{"formula": "MoSe2", "case": "two-dimensional structure", "xc": "HSE06@PBE", "remark": "doubtful: the step to a band edge, which was taken from another method's bands, may not hold here", "computed band gap [eV]": 2.11}
{"formula": "tetragonal In4P2SbAs", "sg": "P-4m2", "case": "(1,1) superlattice", "xc": "PBEsol+D3", "volume per atom [Å^3/atom]": 28.1}
{"formula": "Al2Ga2P2AsSb", "sg": "Cm", "case": "2 + 2 superlattice", "xc": "PBEsol", "remark": "doubtful", "electron band mass [m₀]": 0.14}
{"formula": "double perovskite Ba2ZnMoO6", "xc": "LDA", "volume per atom [Å^3/atom]": 12.8}
{"formula": "tetragonal NiIr", "sg": "P4/mmm", "case": "(1,1) superlattice", "xc": "PBEsol", "computed band gap [eV]": 0.00}
{"formula": "orthorhombic TiNbSiGe", "sg": "Pmm2", "xc": "PET-OMat-S (machine-learned potential)", "remark": "doubtful: it relaxed to a cell whose proportions differ from the given one's by over 8%", "Voigt–Reuss–Hill shear modulus [GPa]": 47.33, "VRH Young's modulus [GPa]": 127.0, "maximum zone-centre phonon frequency ω_max of the modelled cell [cm⁻¹]": 375.3}
{"formula": "AsSbSe2Te", "case": "two-dimensional structure, two monolayers stacked with a 180° twist, selenium above tellurium", "xc": "PET-MAD-S 1.6+D3(BJ) (machine-learned potential)", "bilayer E_bind per unit area [J/m2]": 0.359}
{"formula": "tetragonal FeRuCo3Ni3", "sg": "P-4m2", "case": "(1,1) superlattice", "xc": "PBE", "DOS near E_F (about ±0.4 eV) [states/eV per atom]": 1.192, "spin polarization P close to the Fermi level [%]": -24.68, "largest atomic spin magnetic moment [Bohr magnetons]": 2.742}
{"formula": "monoclinic SnGeSi2O8", "sg": "Pm", "case": "(1,1) superlattice", "xc": "PBEsol", "ρ [g cm⁻³]": 5.617, "average nearest-neighbour interatomic distance [Å]": 1.832, "lattice constant a [Å]": 4.356, "b-axis length [Å]": 2.867, "unit-cell edge length c [Å]": 8.890, "angle between the a and c axes of the conventional cell [degrees]": 90.07}
{"formula": "Ba2TaSnO6", "sg": "P4/mmm", "xc": "SCAN", "computed band gap [eV]": 0.00}
{"formula": "SnZnTe2", "case": "two-dimensional structure, bilayer, parallel stacking, Te over Zn", "xc": "PBE+D3(BJ)", "remark": "doubtful", "conduction band minimum below the vacuum level [eV]": 5.36}
{"formula": "orthorhombic Y4AlInN6", "sg": "Pmmm", "case": "(1,1) superlattice", "xc": "PBE", "formation enthalpy [eV/atom]": -1.16}
{"formula": "orthorhombic NaSbSe2", "sg": "Pmmn", "xc": "revTPSS", "remark": "doubtful: the gap is so narrow that the bands may be inverted", "electron band mass [m₀]": 0.06}
{"formula": "SbBiSeTe2", "case": "sheet, two layers, parallel, Te over Se", "xc": "HSE06", "remark": "doubtful", "conduction band minimum below the vacuum level [eV]": 4.37}
{"formula": "GaSe", "case": "two-dimensional structure", "xc": "HSE06", "computed minimum direct band gap [eV]": 3.070}
{"formula": "TiN", "xc": "MACE-MPA-0 (machine-learned potential)", "volume per atom [Å^3/atom]": 9.5, "measured": "volume 9.49 Å³/atom (diffraction)"}
{"formula": "orthorhombic CaBr2", "xc": "r²SCAN", "electron band mass [m₀]": 0.80}
{"formula": "tetragonal La2SbO2", "sg": "I4/mmm", "xc": "r²SCAN", "ρ [g cm⁻³]": 6.226, "average nearest-neighbour interatomic distance [Å]": 2.626, "lattice constant a [Å]": 4.050, "unit-cell edge length c [Å]": 14.03, "average distance from Sb to its 20 nearest neighbors [Å]": 3.895, "measured": "a = 4.067, c = 13.705 Å (anti-ThCr2Si2 type tetragonal, powder)"}
{"formula": "orthorhombic TaWSiGe", "sg": "Pmm2", "case": "(1,1) superlattice", "xc": "PW91", "DOS near E_F (about ±0.4 eV) [states/eV per atom]": 0.489}
{"formula": "NaAgSe", "sg": "P4/nmm", "xc": "PBEsol", "lattice constant a [Å]": 4.199, "unit-cell edge length c [Å]": 7.200, "ρ [g cm⁻³]": 5.490, "average nearest-neighbour interatomic distance [Å]": 2.826, "average distance from Se to its 9 nearest neighbors [Å]": 2.906}
{"formula": "B2 CsBr", "xc": "r²SCAN", "electron band mass [m₀]": 0.32}
{"formula": "orthorhombic TaInSeS", "sg": "Pmm2", "case": "(1,1) superlattice", "xc": "MACE-MPA-0 (machine-learned potential)", "formation enthalpy [eV/atom]": -0.77}
{"formula": "ordered InTe0.5Se0.5", "case": "two-dimensional structure", "xc": "HSE06", "computed minimum direct band gap [eV]": 1.915}
{"formula": "trigonal IrNiPtCu3", "sg": "P3m1", "case": "(2,2) superlattice", "xc": "SevenNet-0 (machine-learned potential)", "formation enthalpy [eV/atom]": 0.03}